According to PET-OMat-S+D3(BJ) (machine-learned potential), half-Heusler ZnLiN has a volume of 9.5 Å³ per atom. In the lab, it shows a volume of 9.67 Å³/atom (diffraction).
According to r2SCAN+D3(BJ), trigonal BaCdO2 (barium cadmium oxide) (P3_121, trigonal) has a volume of 19.4 Å³ per atom. In the lab, BaCdO2 (Pnma) shows a volume of 16.86 Å³/atom (diffraction).
At the SCAN level, Li (Im-3m) shows a volume of 21.0 Å³ per atom. Measurements on it find a volume of 21.63 Å³/atom (293 K, diffraction).
According to r2SCAN+rVV10, rhombohedral Mn2Ge2STe3 (R3m, rhombohedral) (remark: not the ground state) has a volume of 23.7 Å³ per atom.